When Sc2Al (P63/mmc) is measured, a = 4.888, c = 6.166 Å (Ni2In type, powder, X-ray diffraction). Sc2Al in P63/mmc, hexagonal was studied in revPBE+D3, where its lattice constant a equals 4.811 Å and its lattice constant c equals 6.026 Å.
In the lab, Co2TiGa (Fm-3m) shows a volume of 12.47 Å³/atom (diffraction). Within DFT (PBEsol), Heusler Co2TiGa is found to have a volume of 11.9 Å³ per atom.